DFT results

With r2SCAN, we obtain for the (100) surface of ThOSe (P4/nmm) (4.0 Å film) an electron affinity χ of 3.10 eV. With r2SCAN, we obtain for NbV<sub>2</sub>BC<sub>2</sub> (#156) an electronic density of states near the Fermi level (within about 0.4 eV) of 0.472 states/eV per atom and an E<sub>mix</sub> (ref. V<sub>2</sub>NbC<sub>3</sub> and V<sub>2</sub>NbB<sub>3</sub>, both P-3m1) of 21.50 meV per atom. With LDA, we obtain for a neutral Sb vacancy defect (v<sub>Sb</sub>) (site 2 of 2) in SrBaSb<sub>4</sub>O<sub>12</sub> (#10) (relative to the pure elements, supercell of 36 atoms) (remark: doubtful: it includes the strain energy of another functional's geometry) a defect formation enthalpy ΔH<sub>f</sub> of 13.27 eV. Calculations on a neutral Ga-on-Mn antisite in MnCoGa2 (I4/mmm) (32-atom cell, from the pure elements) with PBEsol yield a defect formation enthalpy ΔH<sub>f</sub> of 0.70 eV. With LDA, we obtain for VTl<sub>2</sub>CS (#187) an electronic density of states near the Fermi level (within about 0.2 eV) of 0.607 states/eV per atom, a spin polarisation in the vicinity of the Fermi level of 58.46 % and a max. atomic spin moment m<sub>s</sub> of 0.932 μB. Calculations on GeCSi6O16 (P-4) with SevenNet-0 (machine-learned potential) yield a ΔE<sub>f</sub> of -2.43 eV/atom. Calculations on a sheet of berndtite (tin disulfide) (#164) (3 layers thick) with r2SCAN+D3(BJ) yield a calculated smallest direct gap of 2.051 eV. As measured, bulk SnS2 (P-3m1) has a smallest direct gap of 2.88 eV (optical measurement). With Stillinger-Weber (force field), we obtain for HgZnCd<sub>2</sub>Te<sub>4</sub> (#8) a polycrystalline transverse sound velocity of 1.705 km/s and a θ<sub>D</sub> from elastic constants of 178.3 K.